Simulation summary

According to LDA, ZrNbTi2O8 in C222 (+1.6% biaxial strain in the (010) plane) (remark: doubtful) has a largest spin moment on one atom of 0.000 μB. At the PBEsol level, orthorhombic AlIn$_{3}$N$_{3}$Sb in Pmm2 shows a longest distance from Al to its first shell of neighbours of 1.935 Å. At the CHGNet 0.3.0 (machine-learned potential) level, orthorhombic ordered Sn$_{0.1}$Ge$_{0.9}$ in Imm2 (uniaxial ε_[100] = +2.25%, ε$_{⊥}$ = 0) shows an energy relative to the unstrained cell of 2.010 meV/atom and a uniaxial stress, positive in tension of 1.094 GPa. According to HSE06@PBE, an atomically thin sheet of ordered W$_{0.5}$Mo$_{0.5}$Se$_{2}$ (remark: doubtful: the step to a band edge, which was taken from another method's bands, may not hold here) has an ionization energy of 5.3 eV. According to PBEsol, cubic InBSCl$_{4}$ in F$\bar{4}$3m has an energy of formation of -0.3 eV/atom. According to r2SCAN, rhombohedral Ni$_{3}$PtSi$_{4}$ in R3 has an energy of formation of -0.3 eV/atom. According to LDA, tetragonal ordered Ge$_{0.9}$Si$_{0.1}$ in I$\bar{4}$m2 ([001], [110] shear strain component = +3.38%) has a mean distance to the nearest neighbour of 2.408 Å, a shortest distance from Si to its first shell of neighbours of 2.386 Å and a longest distance from Si to its first shell of neighbours of 2.411 Å. At the MACE-MPA-0 (machine-learned potential) level, ScTaBO in P-6m2 shows a bulk modulus of 241 GPa. At the PBEsol level, tetragonal IrHfCaSrO$_{6}$ in I$\bar{4}$ shows a density of states within about 0.2 eV of the Fermi level of 0.441 states/eV per atom, a spin polarisation near the Fermi level of -47.88 % and a largest spin moment on one atom of 0.528 μB. At the PBEsol level, EuGeN₂ in #156 (on the lattice of EuSiN2) shows a mean distance to the nearest neighbour of 1.926 Å and a mean distance from the Ge site to its first shell of neighbours of 1.770 Å. According to PET-OMat-S (machine-learned potential), kesterite-type SnZnCu$_{2}$S$_{4}$ (-1% [001] uniaxial strain) has an energy relative to the unstrained cell of 0.280 meV/atom and a uniaxial stress, positive in tension of -0.448 GPa. At the PBE+D3(BJ) level, monoclinic NbGaSe$_{4}$ in P2/m shows a computed band gap of 0.0 eV. According to MEAM (force field), rock-salt NbC in Fm-3m (+2.4% biaxial strain in the (001) plane) (remark: without LO-TO splitting) has a top optical phonon of 576 cm-1. Measurements on unstrained NbC (Fm-3m) find a zone-centre TO phonon of 17 THz (zone-centre optical mode, TO and LO not distinguished). According to r2SCAN, rhombohedral AlAg$_{3}$O$_{3}$ in R32 has a volume of 15 Å³/atom. At the rigid-ion Morse (force field) level, trigonal Ti$_{3}$SrBa$_{2}$O$_{9}$ in P$\bar{3}$m1 (remark: without LO-TO splitting) shows a top optical phonon of 760 cm-1. According to LDA, trigonal GeSi$_{11}$ in P3m1 (in the SnSi$_{11}$ lattice) has a computed smallest direct gap of 1.296 eV. At the PBE level, PbRuO3 in R3m (remark: not the ground state) shows a density of 9.204 g/cm³, a mean distance to the nearest neighbour of 2.091 Å, a lattice constant a of 5.654 Å, a lattice constant c of 6.965 Å and a mean distance from the Ru site to its 6 nearest neighbours of 2.007 Å. According to HSE06@PBE, Cs4HfSnI12 in R-3m has a computed band gap of 1.3 eV. According to PET-OMat-S (machine-learned potential), gamma-WO$_{3}$ (-1.6% biaxial strain parallel to (001)) (remark: doubtful) has a volume of 14 Å³/atom. As measured, unstrained WO3 (P21/c) has a volume of 13.24 Å³/atom (diffraction). According to PET-OMAD-S+D3(BJ) (machine-learned potential), gamma-TeO$_{2}$ in P2$_{1}$2$_{1}$2$_{1}$ (+2.4% [100] uniaxial strain) (remark: doubtful: it relaxed to a cell whose proportions differ from the given one's by over 8%) has an energy relative to the unstrained cell of 5.257 meV/atom and a uniaxial stress, positive in tension of 4.661 GPa. According to PET-MAD-S 1.6 (machine-learned potential), tetragonal ordered Sc$_{0.5}$In$_{0.5}$N in P4/mmm has a bulk modulus of 195 GPa. According to PBE0@PBE, trigonal ordered Hg$_{0.5}$Zn$_{0.5}$S in P3m1 has a computed band gap of 2.0 eV. According to revPBE+D3(BJ), monoclinic ordered Sn$_{0.5}$Si$_{0.5}$O$_{2}$ in P2 (3 GPa) has a mean electron mass of 0.40 m_e. At the r2SCAN level, tetragonal MgSrS$_{2}$ in P4/mmm (in the SrMgSe$_{2}$ lattice) shows a mean distance to the nearest neighbour of 2.975 Å and a mean distance from the S site to its 6 nearest neighbours of 2.977 Å. At the r2SCAN level, tetragonal FeCo$_{3}$ in P4/mmm (remark: not the ground state) shows a net moment of 1.2 μB/atom. At the PBE+D3(BJ) level, trigonal ordered Mg$_{0.5}$Cd$_{0.25}$Zn$_{0.25}$O in P3m1 (10% unlike-species pairs, P3m1 ordering) (remark: doubtful: it includes the strain energy of another functional's geometry) shows an energy of formation of -2.0 eV/atom. According to rSCAN, orthorhombic Al$_{5}$Ti$_{3}$ in Pmmm has a density of states within about 0.2 eV of the Fermi level of 0.532 states/eV per atom. At the rev-vdW-DF2 level, orthorhombic ordered In$_{0.75}$Ga$_{0.25}$Se in Cmmm (+3% [001] uniaxial strain) shows a density of states within about 0.2 eV of the Fermi level of 0.381 states/eV per atom. According to PBEsol, Al2Ru in P-3m1 has a lowest optical phonon at the zone centre (negative if imaginary) of 171.3 cm⁻¹. According to PBE, rhombohedral LuLaO$_{3}$ in R$\bar{3}$c has a lattice constant a of 5.962 Å, a lattice constant c of 14.44 Å, a density of 8.111 g/cm³ and a mean distance to the nearest neighbour of 2.225 Å. At the PBE level, CaCo10Ga3C in Fmm2 shows a volume of 13 Å³/atom. According to PBE, CdZn11 in Pmm2 (-0.5% biaxial strain in the (100) plane) has a lattice constant a of 2.805 Å, a lattice constant b of 13.83 Å, a lattice constant c of 4.818 Å, a density of 7.387 g/cm³, a mean distance to the nearest neighbour of 2.742 Å and a shortest distance from Cd to its first shell of neighbours of 2.785 Å.